Al1 As4 In4 P1 [Cm, No. 8], +1% (001) biaxial strain by PBEsol → mean atomic volume 26.7 Å^3/atom
Lu1 Na1 Te2 [R3̄m, No. 166] by PBEsol+U → mean atomic volume 29.7 Å^3/atom
B3 Cr2 [Cmcm, No. 63], [010] axis strained uniaxially by +1% by SevenNet-l3i5 (machine-learned potential) → mean atomic volume 7.9 Å^3/atom [observed: unstrained B3 Cr2 (Cmcm): volume = 8.10 Å³/atom (diffraction)]
Pd4Zn3Al [I4/mmm] by r2SCAN+SOC → mean atomic volume 14.0 Å^3/atom
MgSiO3 post-perovskite [Cmcm], at 4.5 GPa by LAK → mean atomic volume 8.0 Å^3/atom [observed: MgSiO3 (Pbca) at ambient pressure: volume = 10.41 Å³/atom (diffraction)]
La3 O7 Pd2 [I4/mmm, No. 139] by CHGNet 0.3.0 (machine-learned potential) → mean atomic volume 14.1 Å^3/atom
Mg1 Pb3 Se6 Sn2 [P3m1, No. 156], [112̄0] axis strained uniaxially by +1% by PBEsol → mean atomic volume 26.5 Å^3/atom
Co3 Ge4 Ni4 Ru1 [P3m1, No. 156] by MACE-MPA-0 (machine-learned potential) → mean atomic volume 12.0 Å^3/atom